Calculated properties

DFT (PBEsol) gives CaMgTl2Br5Cl (P1) a compression modulus of 20 GPa. HISS+SOC predicts that TiTaNi2Si2 (Amm2) has a theoretical band gap Eg of 0.00 eV. rVV10 gives Hf3S3Se2Te (P3m1) (+1.5% biaxial strain in the (0001) plane) (remark: without LO-TO splitting) a highest Γ-point phonon frequency of 294 cm⁻¹. r2SCAN+D3(BJ)-ATM gives Nb3C (Cmcm) a formation energy from the elements of -0.19 eV per atom. PET-OMAD-S (machine-learned potential) predicts that In3Al4P7 (R3m) has a formation energy from the elements of -0.39 eV per atom. EAM (force field) predicts that Ta2AlCo5 (C222) (uniaxially strained by -1.2% along [100]) has an E_strain of 1.310 meV/atom and a uniaxial stress (+ tensile, − compressive) of -2.702 GPa. rev-vdW-DF2 predicts that TeBiBr (P3m1) has a formation energy from the elements of -0.60 eV per atom. As measured, it has a formation enthalpy of -127.2 kJ/mol (298 K, from decomposition vapour pressure data). DFT (r2SCAN) gives TaPtZn2 (P4mm) a ρph(300 K) in the ab plane of 19.79 uOhm cm, a phonon contribution to the c-axis resistivity at 300 K of 15.88 uOhm cm, an electron-phonon coupling constant λ of 0.359 and an average distance an electron travels between collisions at 300 K of 13.63 nm.